Compound, Functional, Compression modulus [GPa], experimental value
wolframite-type zinc tungsten oxide, optB88-vdW, 149, "bulk modulus = 145 GPa (wolframite, powder, high-pressure x-ray diffraction)"